Calculated properties

With r²SCAN, we obtain for As replacing Te (site 1 of 2) in rhombohedral CsO₆Te₂ in R3̄m (1 in 8) an a of 7.245 Å, a c-axis lattice parameter of 17.92 Å, an average distance from the impurity site to the 6 nearest atoms of 1.879 Å and a change in average atomic volume of -3.627 %.
In experiments on PtSbSc (F-43m), a = 6.312 Å (powder). With r²SCAN, we obtain for half-Heusler PtSbSc in F4̄3m an a of 6.352 Å.
With GGA-PBE, we obtain for Zn substituting for Al in YAlO3 in R-3c (1 in 8) an a of 5.335 Å, a c-axis lattice parameter of 12.88 Å, an average distance from the impurity site to the 6 nearest atoms of 2.038 Å and a change in average atomic volume of 2.134 %.
Calculations on Ga replacing Zn (next to 6 Ge, 4 Ti and 2 Zn) in monoclinic Ge₃Ti₂Zn₃ in C2/m (1 in 9) with GGA-PBEsol yield an a of 9.423 Å, a lattice constant b of 3.703 Å, a c-axis lattice parameter of 7.448 Å, an average distance from the impurity site to the 12 nearest atoms of 2.800 Å and a change in average atomic volume of 0.302 %.
Experimentally, GaV3 (Pm-3n) has a = 4.817 Å (A15). Calculations on A15 GaV₃ in Pm3̄n with GGA-PBE yield an a of 4.786 Å.
Calculations on Pt substituting for Cu (6-fold site) in LuCu5 in F-43m (1 in 20) with r²SCAN yield an a of 6.942 Å, an average distance from the impurity site to the 6 nearest atoms of 2.528 Å and a change in average atomic volume of 1.647 %.
Calculations on orthorhombic Li₃PS₄ in Fmm2 (under -0.75% of biaxial strain in the (110) plane (on the ordered crystal's own axes)) with GGA-PBE yield an a of 7.837 Å, a lattice constant b of 7.992 Å and a c-axis lattice parameter of 10.12 Å.
With GGA-PBE, we obtain for Al replacing Si in gamma-Mg₂O₄Si (1 in 8) an a of 8.178 Å, an average distance from the impurity site to the 4 nearest atoms of 1.812 Å and a change in average atomic volume of 1.079 %.
With GGA-PBEsol, we obtain for rhombohedral CoMoNiSi₃ in R3m an a of 3.769 Å and a c-axis lattice parameter of 19.52 Å.
Measurements on BP (F-43m) find a = 4.538 Å (zincblende, 298 K) and a density of 2.97 g/cm³ (cubic). With GGA-PBE, we obtain for zinc-blende BP in F-43m an a of 4.547 Å, a volumetric mass density of 2.952 g cm⁻³, an average nearest-neighbor distance ⟨dNN⟩ of 1.969 Å and an average distance from P to its 4 nearest neighbors of 1.969 Å.
Calculations on CdSb4 in P21/c with GGA-PBE yield an a of 6.223 Å, a lattice constant b of 6.027 Å, a c-axis lattice parameter of 9.052 Å, a volumetric mass density of 5.864 g cm⁻³, an average nearest-neighbor distance ⟨dNN⟩ of 2.877 Å and a lattice angle β of the conventional cell of 90.60 °.
With GGA-PBE, we obtain for rhombohedral CdMnSe₂ in R3m an a of 4.294 Å, a c-axis lattice parameter of 20.85 Å, a volumetric mass density of 4.869 g cm⁻³, an average nearest-neighbor distance ⟨dNN⟩ of 2.581 Å and a smallest interatomic separation of 2.533 Å.
Calculations on Br substituting for Se in PdSe2 in Pa-3 (1 in 16) with rVV10 yield an a of 6.344 Å, an average distance from the impurity site to the 4 nearest atoms of 2.812 Å and a change in average atomic volume of 0.383 %.
With GGA-PBEsol, we obtain for Te replacing As in CuPt-ordered AsGa₂P (1 in 7) an a of 3.957 Å, a c-axis lattice parameter of 19.42 Å, an average distance from the impurity site to the 4 nearest atoms of 2.665 Å and a change in average atomic volume of 2.826 %.
Calculations on Ta2W2Mo3 in C2/m with r²SCAN yield an a of 18.32 Å, a lattice constant b of 4.517 Å, a c-axis lattice parameter of 2.781 Å, a volumetric mass density of 14.77 g cm⁻³, an average nearest-neighbor distance ⟨dNN⟩ of 2.747 Å and a lattice angle β of the conventional cell of 95.99 °.
Calculations on O substituting for N (next to 6 Sc) in Y2Sc3N5 in I4/mmm (10% O) with GGA-PBEsol yield an a of 3.287 Å, a c-axis lattice parameter of 23.05 Å, an average distance from the impurity site to the 6 nearest atoms of 2.302 Å and a change in average atomic volume of -0.631 %.